Calculated properties

compound	symmetry	case	theory	remark	result	observed
Bi2 Cd2 Ge1 P2 Si1	No. 5	-	LDA	-	incompressibility 57 GPa	-
strontium zirconate	No. 161	-	PBEsol	without LO-TO splitting	highest Γ-point phonon frequency 791 cm-1	-
Co1 K2 O4 Y1	No. 6	-	LC-ωPBE	-	magnetization M 0.00 μB/atom	-
YScP2	P4/mmm	-	LDA	-	theoretical bandgap energy 0.00 eV	-
Hf1 S6 Sn1 Zr1	No. 8	(001) in-plane biaxial strain of +2%	r²SCAN+D3(BJ)	-	maximum distance from Zr to its first-shell neighbors 2.676 Å; ε⊥ (normal to the (001) plane) -1.227 %	-
Mg2Zn3S4Te	R3m	-1.5% biaxial strain in the (0001) plane	r2SCAN	-	energy relative to the unstrained structure 3.930 meV atom⁻¹; average in-plane normal stress (+ tensile, − compressive) -1.902 GPa	-
Ca2 In4 Ni1 Pt1	No. 38	-	MACE-MPA-0 (machine-learned potential)	-	E_f -0.54 eV per atom	-
Cd1 Cs2 P2 Rb2	No. 166	in the Cs2K2CdP2 lattice	HSE06	-	theoretical minimum direct band gap 1.646 eV	-
Ni1 Rh3	No. 187	-	PBEsol	not the ground state; doubtful	DOS near EF (about ±0.2 eV) 1.831 states/eV per atom; average Fermi velocity 2.797 10⁵ m/s; G_VRH 105.7 GPa; VRH Young's modulus 281.2 GPa; second-order elastic constant C11 446.8 GPa; second-order elastic constant C12 187.8 GPa	-
Ag1 Al6 Cu1 Ni4	No. 12	-	PBEsol	-	incompressibility 155 GPa	-
Ga1 Ti1	No. 63	-	HSE06	-	E_f -0.48 eV per atom	-
In4GaAsSb4	R3m	at 6 GPa	r2SCAN	-	theoretical bandgap energy 0.00 eV	-
B2 Cu1 Hf2	No. 65	-	TPSS	doubtful: it includes the strain energy of another functional's geometry	E_f -0.67 eV per atom	-
Cd3 Mn3 Se4 Te2	No. 156	-	r2SCAN	not the ground state	maximum spin magnetic moment on a single atom 4.537 μ_B	-
F1 Ga1 Mo1 O4	No. 129	-	SOGGA	-	average volume per atom 13.1 A^3/atom	-
Cd1 Hf1 N2	No. 166	-	LAK	doubtful: it includes the strain energy of another functional's geometry	E_f -0.91 eV per atom	-
Cu1 Si2 Zr6	No. 189	-	HSE06	-	average volume per atom 19.6 A^3/atom	-
Sr4SeS5	Cm	-	PET-OMAD-S (machine-learned potential)	-	G_VRH 18.48 GPa; VRH Young's modulus 48.56 GPa; Hill-averaged Poisson ratio 0.314; longitudinal wave speed cL in a polycrystal 4.188 km s⁻¹; transverse acoustic velocity vT in polycrystalline form 2.182 km s⁻¹; Debye temperature from elastic constants 247.9 K	-
P1 Pd1 Y1	No. 194	(0001) in-plane biaxial strain of +2%	OFR2	-	energy relative to the unstrained structure 10.73 meV atom⁻¹; average in-plane normal stress (+ tensile, − compressive) 4.898 GPa	-
Au1 Ga1 Se2	No. 84	-	PET-OMat-S (machine-learned potential)	-	second-order elastic constant C44 2.52 GPa; Hill-averaged Poisson ratio 0.256; longitudinal wave speed cL in a polycrystal 1.513 km s⁻¹; transverse acoustic velocity vT in polycrystalline form 0.867 km s⁻¹; Debye temperature from elastic constants 87.95 K	-
rhombohedral perovskite potassium niobate	-	(11-20) in-plane biaxial strain of +2%	r2SCAN	-	lattice parameter c 7.125 Å; mass per unit volume 4.466 g/cm^3; mean NN distance 2.057 Å; shortest O–X distance (X in the first shell) 1.867 Å; maximum distance from O to its first-shell neighbors 2.247 Å; ε⊥ (normal to the (11-20) plane) -1.122 %	unstrained KNbO3 (orthorhombic, Amm2): density 4.621 g/cm³ (single crystal)
Co2 In3	No. 164	-	AM05	-	average volume per atom 17.1 A^3/atom	-
Co2 La1 Si1	No. 166	-	MACE-MPA-0 (machine-learned potential)	-	lowest optical phonon frequency at Γ (imaginary shown as negative) 67.11 cm-1	-
magnesium scandium selenide	No. 166	-	M06-SX	-	theoretical bandgap energy 2.67 eV	MgSc2Se4 (Fd-3m): optical gap 2.3 eV (a weak edge, below a stronger one near 2.8 eV, at 295 K, from a Tauc plot of absorption, on a powder)